TaWMoP3 in P3m1 (+1.5% uniaxial strain along [0001]) was studied in revPBE (remark: doubtful: the k-mesh, or the interpolation on it, may be too coarse), where its mean density of states in a window of roughly ±0.2 eV centred on EF equals 0.429 states/eV per atom.

copper(II) sulfide in P42/mmc (20 GPa) was studied in DFT (PBE) (remark: doubtful), where its mean density of states in a window of roughly ±0.2 eV centred on EF equals 0.353 states/eV per atom.

Within DFT (PBE), Al4ZrBaGe4 in P2/m (-1.5% equibiaxial strain in (001)) is found to have a mean density of states in a window of roughly ±0.2 eV centred on EF of 0.398 states/eV per atom and an average of the two in-plane principal stresses (tension taken as positive) of -1.307 GPa.

Within DFT (PBE), ordered Mg0.5Zn0.5S in P4/mmm (lattice fixed to that of MgZnSe2) (remark: doubtful) is found to have a mean density of states in a window of roughly ±0.2 eV centred on EF of 0.056 states/eV per atom.

Within DFT (PBEsol), Ir4MoTi in F-43m is found to have a mean density of states in a window of roughly ±0.2 eV centred on EF of 1.305 states/eV per atom.

Ti2TaAl5 in Pmm2 was studied in revTPSS, where its mean density of states in a window of roughly ±0.2 eV centred on EF equals 0.462 states/eV per atom.

Within optB88-vdW, MoTiSi2 in Pmm2 is found to have a mean density of states in a window of roughly ±0.2 eV centred on EF of 0.471 states/eV per atom and a mean magnitude of the group velocity on the Fermi surface of 5.130 10⁵ m/s.

Sn2Li2C3 in R3m was studied in r2SCAN+rVV10, where its mean density of states in a window of roughly ±0.2 eV centred on EF equals 0.302 states/eV per atom.

GeSiCSn in Pmm2 (8 GPa) was studied in SCAN, where its mean density of states in a window of roughly ±0.2 eV centred on EF equals 0.231 states/eV per atom and its mean magnitude of the group velocity on the Fermi surface equals 9.197 10⁵ m/s.

Within DFT (PBE), AlIn4N2Sb3 in R3m (remark: doubtful) is found to have a mean density of states in a window of roughly ±0.2 eV centred on EF of 0.217 states/eV per atom.

B2 PtHf in Pm-3m was studied in DFT (LDA), where its mean density of states in a window of roughly ±0.2 eV centred on EF equals 0.779 states/eV per atom and its mean magnitude of the group velocity on the Fermi surface equals 6.539 10⁵ m/s.

IrAg2NiAl4 in Pmm2 was studied in DFT (r2SCAN), where its mean density of states in a window of roughly ±0.2 eV centred on EF equals 0.303 states/eV per atom.

Hg2CuIr in P4/mmm was studied in DFT (PBE), where its mean density of states in a window of roughly ±0.2 eV centred on EF equals 0.424 states/eV per atom and its mean magnitude of the group velocity on the Fermi surface equals 6.320 10⁵ m/s.

Within DFT (PBE), Pb3GeSn2 in Imm2 (under biaxial strain of +4.5% in the (010) plane, other dimensions fixed) is found to have a mean density of states in a window of roughly ±0.2 eV centred on EF of 0.260 states/eV per atom, an elastic strain energy of 32.59 meV/atom and an average of the two in-plane principal stresses (tension taken as positive) of 2.675 GPa.

Within DFT (PBEsol), Ni3Ag3Al2 in Pmm2 is found to have a mean density of states in a window of roughly ±0.2 eV centred on EF of 0.558 states/eV per atom.

Within r2SCAN+rVV10, hexagonal Pd2Ge in P-62m (+3% biaxial strain in the (0001) plane, other dimensions held) is found to have a mean density of states in a window of roughly ±0.2 eV centred on EF of 0.224 states/eV per atom.

Within DFT (PBE), ordered CrP0.5As0.5 in Pmn21 (remark: doubtful) is found to have a mean density of states in a window of roughly ±0.2 eV centred on EF of 0.999 states/eV per atom.

SnSi2 in Imma (on the lattice of GeSi2) was studied in DFT (PBEsol), where its mean density of states in a window of roughly ±0.2 eV centred on EF equals 0.136 states/eV per atom.

Within DFT (PBEsol), layered perovskite MoSr2O4 in I4/mmm (6 GPa) is found to have a mean density of states in a window of roughly ±0.2 eV centred on EF of 0.335 states/eV per atom.

Fe2RhCo in P4/mmm was studied in DFT (PBE), where its mean density of states in a window of roughly ±0.2 eV centred on EF equals 0.803 states/eV per atom, its mean magnitude of the group velocity on the Fermi surface equals 2.966 10⁵ m/s, its electron spin polarization in an energy window around EF equals -65.67 % and its largest single-site spin moment (m_max) equals 2.953 μB.

SnIn2AgAu4 in Pmm2 was studied in rSCAN, where its mean density of states in a window of roughly ±0.2 eV centred on EF equals 0.322 states/eV per atom.

BiTi3 in P63/mmc was studied in DFT (r2SCAN), where its mean density of states in a window of roughly ±0.2 eV centred on EF equals 1.456 states/eV per atom.

ordered W0.5Mo0.5N in Pmm2 (+1.5% strain along [010], no Poisson relaxation) was studied in DFT (PBEsol), where its mean density of states in a window of roughly ±0.2 eV centred on EF equals 0.521 states/eV per atom, its mean magnitude of the group velocity on the Fermi surface equals 5.397 10⁵ m/s, its elastic strain energy equals 5.074 meV/atom and its applied uniaxial stress (σ > 0 for tension) equals 11.16 GPa.

Within DFT (PBE), Ni3AgCuIn in P3m1 is found to have a mean density of states in a window of roughly ±0.2 eV centred on EF of 0.533 states/eV per atom.

Within DFT (r2SCAN), PtIrMoW in Pmm2 (under uniaxial strain of +2% in the [001] direction) is found to have a mean density of states in a window of roughly ±0.2 eV centred on EF of 0.483 states/eV per atom, a mean magnitude of the group velocity on the Fermi surface of 5.659 10⁵ m/s and an applied uniaxial stress (σ > 0 for tension) of 8.966 GPa.

Within PBEsol+D3, InLiOTe in Pmm2 (-1.6% equibiaxial strain in (001)) is found to have a mean density of states in a window of roughly ±0.2 eV centred on EF of 0.232 states/eV per atom and a mean magnitude of the group velocity on the Fermi surface of 5.055 10⁵ m/s.

ordered Hf0.5Ti0.5N in Pmmn (-3% equibiaxial strain in (001)) was studied in DFT (LDA), where its mean density of states in a window of roughly ±0.2 eV centred on EF equals 0.353 states/eV per atom.

Within LDA (VWN), PdMg in Pm-3m (lattice fixed to that of MgAu) (remark: doubtful) is found to have a mean density of states in a window of roughly ±0.2 eV centred on EF of 0.424 states/eV per atom and a mean magnitude of the group velocity on the Fermi surface of 6.555 10⁵ m/s.

Within DFT (r2SCAN), Ni3Mn in P4/mmm (remark: not the ground state) is found to have a mean density of states in a window of roughly ±0.2 eV centred on EF of 0.917 states/eV per atom, a mean magnitude of the group velocity on the Fermi surface of 3.072 10⁵ m/s, an electron spin polarization in an energy window around EF of -66.62 % and a largest single-site spin moment (m_max) of 3.506 μB. When Ni3Mn (alloy, Pm-3m) is measured, the ordered moment is 3.2 μB (for Mn, Neutron diffraction).

Within r2SCAN+rVV10, WTaS4 in P-6m2 (under biaxial strain of +3% in the (0001) plane, other dimensions fixed) is found to have a mean density of states in a window of roughly ±0.2 eV centred on EF of 0.392 states/eV per atom.

Within DFT (r2SCAN), vanadium nitride in P63mc (lattice fixed to that of AlN) is found to have a mean density of states in a window of roughly ±0.2 eV centred on EF of 0.790 states/eV per atom, a mean magnitude of the group velocity on the Fermi surface of 3.271 10⁵ m/s, an elastic stiffness c11 of 287.8 GPa, an elastic stiffness c12 of 218.2 GPa, an elastic stiffness c13 of 339.3 GPa and an elastic stiffness c33 of 212.4 GPa.

Within r2SCAN+SOC, TaWAs2 in Pmm2 (-2.4% biaxial strain in the (100) plane) is found to have a mean density of states in a window of roughly ±0.2 eV centred on EF of 0.366 states/eV per atom and a mean magnitude of the group velocity on the Fermi surface of 4.280 10⁵ m/s.